trigonal GaAl2As3 (P3m1, trigonal); HSE06@PBE; calculated bandgap energy: 1.89 eV
orthorhombic CoNiGe2 (Pmc21, orthorhombic), +0.5% [010] uniaxial strain; LDA; maximum distance from Co to its first-shell neighbors: 2.823 Å; strain averaged over the two transverse directions: -0.162 %
tetragonal Mg2SiO4 (I4/mmm, tetragonal), external pressure of 5 GPa; rigid-ion Morse (force field); volume: 9.3 Å³/atom; vs measured: Mg2SiO4 (Pnma) at ambient pressure: volume 10.37 Å³/atom (diffraction)
trigonal SnGe3 (P3m1, trigonal), under uniaxial strain of +1% in the [0001] direction, other dimensions fixed; LDA; average DOS within approximately ±0.2 eV of the Fermi level: 0.186 states/eV per atom; elastic strain energy: 0.882 meV per atom; applied uniaxial stress (σ > 0 for tension): 1.240 GPa
monoclinic Cr2VAs2I2 (C2/m, monoclinic), +1% biaxial strain parallel to (001); PBEsol; average DOS within approximately ±0.2 eV of the Fermi level: 0.391 states/eV per atom; spin polarization around the Fermi energy: 61.24 %; largest local magnetic moment (spin contribution): 2.951 Bohr magnetons; elastic strain energy: 1.023 meV per atom; average in-plane normal stress (+ tensile, − compressive): 0.708 GPa
cubic Ni4GeS8 (F-43m, cubic); PBE; crystal density: 4.085 g/cm^3; average nearest-neighbor distance: 2.282 Å; a: 9.715 Å; mean distance between the nickel site and the 9 closest atoms: 2.620 Å
rhombohedral Sr2BN2Br (R-3m, rhombohedral); PBEsol; electron band mass: 0.37 mₑ
hexagonal TiO2 (P6422, hexagonal), (0001) plane strained biaxially by -3%, remaining dimensions unchanged; SevenNet-0 (machine-learned potential); elastic strain energy: 16.29 meV per atom; average in-plane normal stress (+ tensile, − compressive): -4.497 GPa
hcp Cu; PET-MAD-S 1.6 (machine-learned potential); volume: 11.5 Å³/atom; vs measured: Cu (Fm-3m): volume 11.49 Å³/atom (180 K, diffraction)
monoclinic La2LuScO6 (Pm, monoclinic); PBE; calculated bandgap energy: 3.59 eV
monoclinic RbAlPBr (Cc, monoclinic), +1.5% biaxial strain parallel to (100); PBEsol; maximum distance from Rb to its first-shell neighbors: 3.872 Å; lattice strain Δd/d0 of the (100) planes: -1.418 %
orthorhombic Pb2ZrTiO6 (Amm2, orthorhombic); PBE (remark: doubtful); electron band mass: 0.34 mₑ
rhombohedral Ba3InCoO6 (R-3c, rhombohedral); PBE+U; net spin moment: 0.00 μ_B/atom
hexagonal In2TeSe (P63mc, hexagonal); r2SCAN+D3(BJ); volume: 32.8 Å³/atom
rhombohedral InGaAl2O6 (R3, rhombohedral), external pressure of 7.5 GPa; WC; hole eff. mass (directional harmonic avg.): 1.698 mₑ
orthorhombic Cr2MnB2 (Pnnm, orthorhombic); PBE; formation energy: -0.43 eV atom⁻¹